1. TiZrSr2O6 [I4/m]: PBE crystal density 5.178 g/cm³, average nearest-neighbor distance 2.122 Å, unit-cell parameter a 5.681 Å, length of lattice vector c 8.154 Å, shortest Ti–X distance (X any atom) 1.980 Å
2. GeHf5N8 [F-43m]: PBEsol crystal density 10.13 g/cm³, average nearest-neighbor distance 2.045 Å, unit-cell parameter a 8.904 Å, avg. 1NN shell distance (Hf site) 2.166 Å
3. cubic tripotassium bismuthide: PBEsol crystal density 3.468 g/cm³, average nearest-neighbor distance 3.702 Å, unit-cell parameter a 8.549 Å, avg. NN distance at the K site (8 neighbors) 3.702 Å; vs observed: a = 8.805 Å (BiF3 type); K3Bi (hexagonal, P63/mmc): density 2.98 g/cm³ (calculated (X-ray) density)
4. MoTl2O6 [P-31m]: PBEsol crystal density 8.678 g/cm³, average nearest-neighbor distance 1.998 Å, unit-cell parameter a 5.433 Å, length of lattice vector c 4.496 Å, avg. NN distance at the Tl site (6 neighbors) 2.261 Å
5. Sc2MnS4 [Fd-3m], -1.6% uniaxial strain along [001]: PBE crystal density 3.057 g/cm³, average nearest-neighbor distance 2.452 Å, d_min(Sc–first shell) 2.577 Å, maximum distance from Sc to its first-shell neighbors 2.591 Å, mean strain normal to the load axis 0.588 %; vs observed: unstrained Sc2MnS4 (spinel, Fd-3m): density 3.03 g/cm³ (X-ray density, X-ray diffraction)
6. ZnCu3O4 [Imm2]: PBE crystal density 5.852 g/cm³, average nearest-neighbor distance 1.983 Å, unit-cell parameter a 3.396 Å, b 8.321 Å, length of lattice vector c 6.428 Å, avg. NN distance at the Cu site (5 neighbors) 2.065 Å
7. BiSb5Se6 [P3m1]: PBE+D3(BJ) crystal density 6.566 g/cm³, average nearest-neighbor distance 2.864 Å, unit-cell parameter a 4.110 Å, length of lattice vector c 22.33 Å, avg. 1NN shell distance (Se site) 3.002 Å
8. SiWN2 [P3m1]: PBE crystal density 9.419 g/cm³, average nearest-neighbor distance 1.829 Å, unit-cell parameter a 2.896 Å, length of lattice vector c 5.823 Å, avg. NN distance at the Si site (4 neighbors) 1.756 Å
9. PbOS [P4/nmm]: PBE+D3(BJ) crystal density 8.130 g/cm³, average nearest-neighbor distance 2.520 Å, unit-cell parameter a 3.729 Å, length of lattice vector c 7.498 Å, avg. NN distance at the Pb site (4 neighbors) 2.290 Å
10. HfVSSe3 [P3m1]: PBE+D3(BJ) crystal density 6.551 g/cm³, average nearest-neighbor distance 2.540 Å, unit-cell parameter a 3.530 Å, length of lattice vector c 11.71 Å, avg. NN distance at the Hf site (6 neighbors) 2.581 Å
11. Cs2CdSe2O6 [R-3m]: PBEsol crystal density 5.176 g/cm³, average nearest-neighbor distance 2.045 Å, unit-cell parameter a 5.826 Å, length of lattice vector c 20.70 Å, avg. NN distance at the Cs site (9 neighbors) 3.189 Å; vs observed: a = 5.825, c = 20.801 Å (298 K, diffraction)
12. CuPt-ordered In2PAs: PBEsol crystal density 5.199 g/cm³, average nearest-neighbor distance 2.570 Å, unit-cell parameter a 4.231 Å, length of lattice vector c 20.74 Å, avg. NN distance at the In site (4 neighbors) 2.592 Å
13. Mo2ZrN3 [C2/m]: PBE crystal density 8.361 g/cm³, average nearest-neighbor distance 2.163 Å, unit-cell parameter a 13.75 Å, b 3.074 Å, length of lattice vector c 6.409 Å, angle between the a and c axes of the conventional cell 107.5 deg
14. Ni2AuSbO4 [P2/m]: PBEsol crystal density 8.296 g/cm³, average nearest-neighbor distance 1.955 Å, unit-cell parameter a 4.277 Å, b 5.269 Å, length of lattice vector c 4.448 Å, angle between the a and c axes of the conventional cell 93.11 deg
15. ZrWS4 [P-6m2]: PBE+D3(BJ) crystal density 5.770 g/cm³, average nearest-neighbor distance 2.485 Å, unit-cell parameter a 3.332 Å, length of lattice vector c 12.07 Å, avg. NN distance at the Zr site (6 neighbors) 2.523 Å
16. Fe4ScGd [F-43m]: PBEsol crystal density 8.289 g/cm³, average nearest-neighbor distance 2.607 Å, unit-cell parameter a 6.987 Å, avg. NN distance at the Gd site (16 neighbors) 2.929 Å
17. FeHI [P6_3/mmc]: PBE (remark: not the ground state; doubtful) crystal density 4.977 g/cm³, average nearest-neighbor distance 2.001 Å, unit-cell parameter a 4.598 Å, length of lattice vector c 6.698 Å, avg. NN distance at the Fe site (2 neighbors) 1.674 Å
18. MgGeO2 [P4mm]: rev-vdW-DF2 crystal density 3.795 g/cm³, average nearest-neighbor distance 2.005 Å, unit-cell parameter a 3.816 Å, length of lattice vector c 11.62 Å, avg. NN distance at the Ge site (4 neighbors) 2.134 Å
19. PbGe3 [P6_3mc]: PBE crystal density 6.204 g/cm³, average nearest-neighbor distance 2.564 Å, unit-cell parameter a 4.294 Å, length of lattice vector c 14.25 Å, avg. NN distance at the Pb site (4 neighbors) 2.730 Å
20. Al3Mn2Y [P6/mmm]: PBEsol crystal density 4.611 g/cm³, average nearest-neighbor distance 2.631 Å, unit-cell parameter a 9.129 Å, length of lattice vector c 4.187 Å, avg. NN distance at the Mn site (6 neighbors) 2.540 Å
21. NiCoGe4 [R-3m]: LDA crystal density 7.828 g/cm³, average nearest-neighbor distance 2.397 Å, unit-cell parameter a 3.940 Å, length of lattice vector c 19.32 Å, avg. 1NN shell distance (Ge site) 2.566 Å
22. AlNbHf3Si3 [Pm]: PBEsol crystal density 9.189 g/cm³, average nearest-neighbor distance 2.554 Å, unit-cell parameter a 5.226 Å, b 3.751 Å, length of lattice vector c 6.820 Å, angle between the a and c axes of the conventional cell 90.62 deg
23. SbGe2BiSe5 [P3m1]: rev-vdW-DF2 crystal density 6.197 g/cm³, average nearest-neighbor distance 2.772 Å, unit-cell parameter a 4.012 Å, length of lattice vector c 16.75 Å, avg. NN distance at the Sb site (6 neighbors) 2.907 Å
24. CrNbC [P3m1]: PBE crystal density 7.230 g/cm³, average nearest-neighbor distance 2.050 Å, unit-cell parameter a 3.016 Å, length of lattice vector c 4.576 Å, avg. NN distance at the Cr site (3 neighbors) 1.987 Å